First-principles data

InGaNAs (Pmm2) by rSCAN → calculated energy gap 0.00 eV
zinc thiogallate (ZnGa2S4), (101)-oriented slab, about 9 Å thick (on the ordered crystal's own axes), with Te for the outermost S by HSE06@PBE → calculated energy gap 2.41 eV
Cu2Sb, (100) film, about 8 Å thick by DFT-LDA → calculated energy gap 0.00 eV
ullmannite nickel antimony sulfide, (001) surface plane, 11.9 Å film by DFT (PBE) → calculated energy gap 0.00 eV; vs experiment: bulk NiSbS (P213): band gap = 0 eV (metallic, no gap)
WSeS (C2/m), sheet, 3 layers by r²SCAN+D3(BJ) → calculated energy gap 1.31 eV; vs experiment: WSeS (P3m1): optical gap = 1.9 eV (film, 1 layer, 0 K, photoluminescence)
hafnium (Hf), (10-10)-oriented slab, about 11 Å thick, with Zr for the outermost Hf by DFT (PBE) → calculated energy gap 0.00 eV
B1 rubidium hydride, (110) surface plane, 12.6 Å film by HSE06@PBE → calculated energy gap 3.13 eV; vs experiment: bulk RbH (Fm-3m): band gap = 4.91 eV (powder, optical transmission)
AuSn, (10-10) film, about 8 Å thick by revPBE → calculated energy gap 0.00 eV
MnBi2Se2Te2 (R3m), two-dimensional structure, 2 layers by PBE+D3(BJ) → calculated energy gap 0.23 eV
magnesium metasilicate (MgSiO3) (C2/m), (100) surface plane, 5.2 Å film by DFT (PBE) → calculated energy gap 2.80 eV; vs experiment: bulk MgSiO3 (enstatite, Pbca): band gap = 8.8 eV (300 K, normal-incidence specular reflectance)
Ag2ClBr (R-3m) by HSE06@PBE → calculated energy gap 2.08 eV
Y3Ru (Pnma), (010) surface plane, 4.5 Å film by DFT (r2SCAN) → calculated energy gap 0.00 eV
Sc5AlN6 (C2/m) by DFT (PBEsol) (remark: doubtful: the gap is so narrow that the bands may be crossed or inverted) → calculated energy gap 0.03 eV
HfSnS3Se (Cm), two-dimensional structure, 2 layers by DFT (PBE) (remark: doubtful: the gap is so narrow that the bands may be crossed or inverted) → calculated energy gap 0.10 eV
galena (lead(II) sulfide) (Fm-3m), (001) surface plane, 14.7 Å film by HSEsol → calculated energy gap 1.16 eV; vs experiment: bulk PbS (Fm-3m): band gap = 0.4 eV (bulk)
Al3As2Sb (Imm2), (100) surface plane, 4.1 Å film by DFT (PBE) → calculated energy gap 1.78 eV